Simulation summary

Formula & Symmetry & Method & Static permittivity & lab value \\
\hline
AlWO$_{4}$ & Cmmm, #65 & PBEsol+U & 22.0 & - \\
MgAs4 & P41212 & r²SCAN & 14.5 & - \\
Ag$_{2}$Ga$_{2}$Se$_{3}$S & C2, #5 & r²SCAN & 10.3 & - \\
Ruddlesden-Popper K$_{3}$Zn$_{2}$F$_{7}$ & - & r²SCAN & 7.5 & - \\
brannerite-type MnV2O6 & C2/m & r2SCAN+U and HSE06 & 18.0 & - \\
Ag$_{2}$GaBS$_{4}$ & I-4, #82 & r²SCAN & 9.4 & - \\
CuAl5S8 & F-43m & r²SCAN & 10.6 & - \\
wakefieldite-(Nd) (NdVO$_{4}$) & - & r²SCAN & 10.6 & static permittivity 12 (polycrystal, 96% dense, microwave dielectric measurement) \\